First-principles data

Compound	Space group	experimental value	Functional	Result
C5H10N2O5	C2/c	-	HSE06	calculated direct band gap 6.57 eV; calculated energy gap including spin-orbit interaction 6.57 eV
C₂₂H₁₈N₂O₄	No. 2	-	HSE06	calculated direct band gap 3.72 eV; calculated energy gap including spin-orbit interaction 3.49 eV
C18H46Cl2N2O2Si2	P-1	-	HSE06	calculated direct band gap 6.68 eV; calculated energy gap including spin-orbit interaction 6.57 eV
rhombohedral aluminum carbide	-	band gap 2.0 eV (approximate value)	HSE06	calculated direct band gap 2.89 eV; calculated energy gap including spin-orbit interaction 2.16 eV
FrCmCl₄	No. 2	-	HSE06	calculated direct band gap 5.97 eV; calculated energy gap including spin-orbit interaction 5.44 eV
CaPb₂TeO₆	No. 14	-	HSE06	calculated direct band gap 4.35 eV; calculated energy gap including spin-orbit interaction 4.00 eV; calculated SOC-corrected minimum direct gap 4.00 eV
CuMnFeS₄	No. 91	-	HSE06	calculated direct band gap 0.78 eV
luzonite-type In₃GaAs₄	No. 215	In0.75Ga0.25As (alloy, F-43m): band gap 0.57 eV (12 K, band-to-band photoluminescence peak); In3GaAs4 (alloy, F-43m): band gap 0.57 eV (13 K, photoluminescence)	GW (G0W0 from HSE06)	calculated direct band gap 0.69 eV; Z(VBM) 0.76; Z(CBM) 0.78; calculated energy gap including spin-orbit interaction 0.58 eV; calculated SOC-corrected minimum direct gap 0.58 eV
AgVWO₆	No. 163	-	HSE06	calculated direct band gap 1.69 eV; calculated energy gap including spin-orbit interaction 1.48 eV; calculated SOC-corrected minimum direct gap 1.66 eV
Y₂NBrCl₂	No. 12	-	HSE06	calculated direct band gap 3.42 eV; calculated energy gap including spin-orbit interaction 2.99 eV
C9H13NO6	P21	-	HSE06	calculated direct band gap 7.04 eV; calculated energy gap including spin-orbit interaction 7.04 eV
Sr₂PdPuO₆	No. 148	-	HSE06	calculated direct band gap 2.04 eV